AlAs8Ga3In4 (No. 115), uniaxial strain ∥ [110]: +1.5% by PBEsol → average volume per atom 25.6 A^3/atom
Ni2Cu3 (Immm) by SevenNet-l3i5 (machine-learned potential) → average volume per atom 11.2 A^3/atom
Ni5Ru (No. 65) by PBEsol → average volume per atom 10.9 A^3/atom
CdHfO6Sc2 (No. 187) by PBEsol → average volume per atom 13.2 A^3/atom
In3Ga5Se5S3 (P3m1), at 1 GPa by rev-vdW-DF2 → average volume per atom 24.7 A^3/atom
CuGeSiP3 (Cm), Cm order with 57% unlike pairs by PBEsol → average volume per atom 18.5 A^3/atom
Cu2HfMgTe4 (No. 121) by r2SCANh → average volume per atom 29.8 A^3/atom
SrZnAsH (R-3m) by PBEsol → average volume per atom 19.3 A^3/atom
BHfZr (No. 10), -0.8% (001) biaxial strain by r²SCAN → average volume per atom 16.4 A^3/atom
GaMgNi (No. 107) by MS0 → average volume per atom 14.3 A^3/atom
AuPd (No. 166), -3% (11-20) biaxial strain by r²SCAN → average volume per atom 16.0 A^3/atom
Sc4AuCu2Ga (R-3m) by PBEsol → average volume per atom 17.6 A^3/atom
Cr3O10Sr4 (No. 139), -1.6% (001) biaxial strain by CHGNet 0.3.0 (machine-learned potential) (remark: not the ground state) → average volume per atom 12.4 A^3/atom
FeLuSi (No. 129) by MACE-MPA-0 (machine-learned potential) → average volume per atom 16.9 A^3/atom
Cu2NbO6V (No. 146) by r²SCAN → average volume per atom 10.6 A^3/atom
C6F6 (No. 14) by rVV10 → average volume per atom 11.8 A^3/atom [measured: C6F6 (I41/a): volume 12.62 Å³/atom (125 K, diffraction)]